formula  space group  case  method  remark  result  lab value
rocksalt barium monoxide  Fm$\bar{3}$m  -  LAK  -  theoretical band gap 2.51 eV  band gap = 3.98 eV (NaCl structure, 2 K, direct, at X)
orthorhombic Ruddlesden–Popper La-4310  Cmce  -  HSE06+D3  -  spin moment of Ni 1.45 μB  -
α-caesium antimony chloride  P321  -  r2SCAN0  -  theoretical least direct gap 3.98 eV  Cs3Sb2Cl9 (orthorhombic beta phase, Pnma): optical gap = 2.86 eV (UV-vis absorption)
mullite-type AlBO$_4$Pb  -  -  rev-vdW-DF2  -  lattice constant a 6.858 Å; lattice constant b 5.780 Å; lattice constant c 8.206 Å  a = 6.921, b = 5.713, c = 8.021 Å (diffraction, on the paper's own axes)
CuCrO2  R-3m  -  PET-OMat, Reuss's bound at 300 K, on a structure that the potential relaxed and DFT didn't  -  bulk modulus 135 GPa  bulk modulus = 156 GPa (3-layer polytype, powder, synchrotron XRD in diamond anvil cell)
beta-ruthenium tetraphosphide  P$\bar{1}$  -  B3LYP  -  formation energy -0.51 eV/atom  -
PtSe$_2$ (platinum(IV) selenide)  P$\bar{3}$m1  -  r2SCAN0  it relaxed far from the starting structure  lattice constant a 3.677 Å; lattice constant c 6.034 Å  a = 3.724, c = 5.062 Å (trigonal, C6)
Heusler Ni$_2$SnV  -  r2SCAN-optimized structure  RPA  from white Sn  formation energy -0.18 eV/atom  -
orthorhombic potassium tetrathioantimonate  -  -  RPBE  -  formation energy -0.88 eV/atom  -
tetragonal lithium yttrium fluoride  -  -  revPBE  the highest of several in any direction  LO phonon at Γ 528 cm⁻¹  -
β-FeB  Pnma  -  DFT (r2SCAN)  in its own antiferromagnetic order  magnetic moment 0.00 μB/atom  saturation moment per atom = 0.56 μB (extrapolated to 0 K)
NaO$_6$ScSe$_2$  Pnma  -  DFT (r2SCAN)  -  lattice constant a 12.783 Å; lattice constant b 5.496 Å; lattice constant c 8.152 Å  a = 12.807, b = 5.465, c = 8.141 Å (298 K, diffraction, on the paper's own axes)
wurtzite zinc(II) sulfide  -  -  DFT-PBEsol  -  theoretical band gap 2.16 eV  band gap = 3.91 eV (2H, 2 K, gap at Gamma)
demicheleite-(Br) (bismuth sulfide bromide)  -  -  LAK  -  lattice constant a 8.511 Å; lattice constant b 4.173 Å; lattice constant c 10.131 Å  a = 8.155, b = 4.064, c = 9.86 Å (powder X-ray diffraction, on the paper's own axes)
InSb2Se4Br  C2/m  -  r2SCAN0  -  theoretical band gap 2.44 eV  band gap = 1.35 eV (UV-vis diffuse reflectance)
wulfenite (lead(II) molybdate)  I4$_1$/a  -  DFT (LDA)  -  isotropic shear modulus 27.8 GPa; isotropic Young's modulus 75.1 GPa; isotropic Poisson's ratio 0.350; elastic constant C11 126 GPa; elastic constant C12 83.2 GPa; elastic constant C13 59.8 GPa  shear modulus = 25 GPa (wulfenite, single crystal, 298 K, isotropic average), Young's modulus = 66 GPa, Poisson's ratio = 0.342 (298 K, Hill average from single-crystal elastic constants, ultrasonic pulse), C11 = 109 GPa (wulfenite, 298 K), C12 = 63.2 GPa (experiment of Gabrielyan 1975), C13 = 50.7 GPa (experiment of Gabrielyan 1975)
Tl2Cu2SnS4  Ibam  -  DFT-PBEsol  -  volume 21.9 Å³/atom  volume = 22.58 Å³/atom (175 K, diffraction)
ZnAs$_2$ (zinc diarsenide)  P2$_1$/c  r2SCAN-optimized structure  DD-r2SCANH with spin-orbit coupling  -  theoretical band gap 0.88 eV  band gap = 0.92 eV
rocksalt potassium iodide  -  -  PBE0  -  isotropic shear modulus 5.96 GPa; isotropic Young's modulus 15.2 GPa; isotropic Poisson's ratio 0.270; elastic constant C11 25.5 GPa; elastic constant C12 3.7 GPa; elastic constant C13 3.7 GPa  shear modulus = 6.01 GPa (rock salt, single crystal, 298 K, Hill average of single-crystal constants, ultrasonic pulse), Young's modulus = 15 GPa (polycrystal, 298 K), Poisson's ratio = 0.282 (298 K, adiabatic, Hill average of single-crystal elastic constants, ultrasonic), C11 = 26.77 GPa (fcc, single crystal, 300 K, adiabatic, ultrasonic), C12 = 4.5 GPa (295 K)
Pb$_5$Ge$_3$O$_{11}$ (PGO)  P3  -  optB86b-vdW  -  lattice constant a 10.262 Å; lattice constant c 10.733 Å  a = 10.19, c = 10.624 Å (ferroelectric, trigonal P3)
Ge$_3$NiY  Cmmm  -  DFT-PBE  -  longitudinal speed of sound 5.12 km/s; transverse speed of sound 2.98 km/s; Debye temperature 372 K  Debye temperature = 236 K (from the heat capacity, on a single crystal)
CdI2-type vanadium dichloride  P$\bar{3}$m1  -  PBE+U  -  lattice constant a 3.659 Å; lattice constant c 6.790 Å  a = 3.601, c = 5.835 Å (CdI2 type)
Fe$_2$LuO$_4$  R$\bar{3}$m  -  PBE+D3  D3 may have made this false  formation energy -2.01 eV/atom  -
YGa  Cmcm  -  vdW-DF2  -  volume 25.5 Å³/atom  volume = 23.79 Å³/atom (diffraction)
clinopyroxene CrGe$_2$LiO$_6$  P2$_1$/c  -  DFT (r2SCAN)  -  cohesive energy 5.01 eV per atom  -
rock-salt LaN  Fm-3m  -  PBE0  -  lattice constant a 5.290 Å  a = 5.3 Å (NaCl type)
claudetite I (diarsenic trioxide)  -  -  revTPSS  -  volume 16.7 Å³/atom  volume = 15.74 Å³/atom (diffraction)
hexagonal rhenium diboride  -  -  DFT (LDA)  -  formation energy -0.46 eV/atom  -
B$_2$Co$_3$Lu  P6/mmm  -  r2SCAN+rVV10  -  longitudinal speed of sound 6.52 km/s; transverse speed of sound 3.85 km/s; Debye temperature 582 K  Debye temperature = 476 K (calorimetric, specific heat)
orpiment (diarsenic trisulfide)  -  -  SCAN  -  formation energy -0.19 eV/atom  formation enthalpy = -92 kJ/mol (with the value derived for the crystal, at 298 K, by fluorine combustion calorimetry)
MnP-type nickel monosilicide  Pnma  -  AM05  -  volume 11.7 Å³/atom  volume = 12.09 Å³/atom (diffraction)
vacancy-ordered layered perovskite caesium bismuth bromide  -  -  DFT (r2SCAN)  -  volume 39.7 Å³/atom  volume = 38.79 Å³/atom (diffraction)